In2SeS (space group P-6m2), P-6m2 order with 0% unlike pairs; PBE+D3(BJ); relative energy vs. the P-6m2 ordering with 33% heteroatomic pairs -0.753 meV/atom
ordered MoSe0.75Te1.25 (space group Pm), [010] axis strained uniaxially by +1%; rVV10; calculated energy gap 0.0 eV
NiSO4 (space group Cmcm); HSE06; magnetization M 0.3 Bohr magnetons per atom
TiPtSi2 (space group Pmn21), -2% biaxial strain in the (100) plane; PBE; distance from Ti to its farthest first-shell neighbor 3.068 Å; (100) out-of-plane strain 2.311 %
NaAuBr3 (space group C2/m), +2.25% [001]/[010] shear strain; PBE; calculated energy gap 0.3 eV
ZnSnS2 (space group P4mm); MACE-MPA-0 (machine-learned potential) (remark: doubtful: it includes the strain energy of another functional's geometry); formation energy from the elements -0.3 eV per atom
CdZnTe2 (space group Pmm2), +1.5% biaxial strain in the (001) plane, other dimensions held; PET-MAD-S 1.6 (machine-learned potential); E_strained − E_unstrained 3.914 meV/atom; average in-plane stress (σ_xx + σ_yy)/2 (tensile > 0) 1.272 GPa
C40 TaSi2; r2SCAN; elastic stiffness coefficient c33 494.0 GPa; elastic stiffness coefficient c44 149.5 GPa; Poisson's ratio (Voigt–Reuss–Hill average) 0.184; longitudinal wave velocity of the polycrystalline aggregate 6.673 km s⁻¹; polycrystalline transverse sound velocity 4.151 km s⁻¹; θ_D^el 559.8 K; vs measured: C33 476.7 GPa (at room temperature, by resonant ultrasound spectroscopy), C44 143.7 GPa (resonant ultrasound spectroscopy), Poisson's ratio 0.19 (295 K, resonant ultrasound), Debye temperature 552 K (from elastic constants by resonant ultrasound spectroscopy)
Hg4SSeTe2 (space group P-42m); Stillinger-Weber (force field); volume 30 Å3/atom
Ta5MoC6 (space group C2/m); PBE; N(E) within ~0.4 eV of E_F 0.346 states/eV per atom
MoTiSe3Te, 2D sheet, with the lattice vectors of ZrTiSe3Te; PBEsol (remark: doubtful); electron work function 5.1 eV
BiScS3 (space group R3c), at 0.5 GPa; PBE0; calculated energy gap 3.1 eV
HfSSe (space group P3m1); PBE+D3(BJ); lowest ω_opt(Γ) (< 0 if imaginary) 111.2 cm-1
La4As3 (space group I-43d); PBEsol; N(E) within ~0.4 eV of E_F 0.821 states/eV per atom
Sn2Si4C5Ge (space group Pm); LDA; N(E) within ~0.4 eV of E_F 0.097 states/eV per atom
KAg2PS4 (space group I-42m); PBE; lowest ω_opt(Γ) (< 0 if imaginary) 24.04 cm-1
YHg (space group Pm-3m), (001)-plane biaxial strain: +1%; PBEsol; N(E) within ~0.2 eV of E_F 1.155 states/eV per atom; ⟨v_F⟩ 3.220 10⁵ m/s; E_strained − E_unstrained 1.359 meV/atom; average in-plane stress (σ_xx + σ_yy)/2 (tensile > 0) 0.835 GPa
SnMoS2Se2 (space group P3m1), (0001)-plane biaxial strain: -1.6%; PBE+D3(BJ); unit-cell edge length a 3.378 Å
rock-salt GeSe (space group Fm-3m); MS2; volume 22 Å3/atom; vs measured: GeSe (Pnma): volume 22.57 Å³/atom (diffraction)
La4Mn3NiSi4 (space group Pmm2); PW91; N(E) within ~0.4 eV of E_F 0.896 states/eV per atom; spin polarisation in the vicinity of the Fermi level -35.35 %; highest spin magnetic moment among all atomic sites 1.698 μ_B
ScAgI4 (space group P2/m); PET-OMat-S+D3(BJ) (machine-learned potential); formation energy from the elements -1.2 eV per atom
GaP, at 4 GPa; PBE+D3(BJ); volume 20 Å3/atom; vs measured: GaP (F-43m) at ambient pressure: volume 20.24 Å³/atom (diffraction)
GaAlPAs (space group Pmm2), -0.8% uniaxial strain along [010]; GW (G0W0 from PBE); calculated energy gap 1.7 eV
anatase-type SnO2 (space group I41/amd); r2SCAN (remark: without LO-TO splitting); highest optical phonon frequency at Γ 748 cm-1; vs measured: SnO2 (rutile, P42/mnm): highest zone-centre phonon 779.2 cm⁻¹ (powder, Raman)
21R-SiC, (0001)-plane biaxial strain: -1.6%; GFN1-xTB (tight binding); calculated minimum direct energy gap 2.957 eV; vs measured: unstrained SiC (cubic, F-43m): smallest direct gap 6.0 eV (300 K)
rutile GeO2 (space group P42/mnm), [100] axis strained uniaxially by +0.8%; rigid-ion Morse (force field); volume 9 Å3/atom; vs measured: unstrained GeO2 (P42/mnm): volume 9.22 Å³/atom (diffraction)
hexagonal perovskite RbNiCl3, (0001)-plane biaxial strain: -2.25%; PBE; (0001) out-of-plane strain 0.640 %
WNbSSe3 (space group P3m1); PBE+D3(BJ); N(E) within ~0.2 eV of E_F 0.492 states/eV per atom
GaAlO3 (space group Pmn21); PBEsol; unit-cell edge length a 3.059 Å; b 4.699 Å; c-axis length 9.871 Å; mass per unit volume 3.387 g/cm^3; mean nearest-neighbour (NN) spacing 1.742 Å
ScGe2SbS5, 2D sheet; SCAN; calculated minimum direct energy gap 0.991 eV
ZnO (space group F-43m); MACE-MPA-0 (machine-learned potential); Voigt–Reuss–Hill shear modulus 41.39 GPa; VRH Young's modulus 112.2 GPa; elastic stiffness coefficient c11 157.7 GPa; elastic stiffness coefficient c12 115.2 GPa; elastic stiffness coefficient c44 64.55 GPa; Poisson's ratio (Voigt–Reuss–Hill average) 0.355; vs measured: ZnO (P63mc): shear modulus 47 GPa, Poisson's ratio 0.34; ZnO (hexagonal, P63mc): Young's modulus 122 GPa (polycrystal, 293 K)
zinc-blende GaAs (space group F-43m), +3% biaxial strain in the (001) plane; PBEsol; volume 23 Å3/atom; vs measured: unstrained GaAs (F-43m): volume 22.59 Å³/atom (diffraction)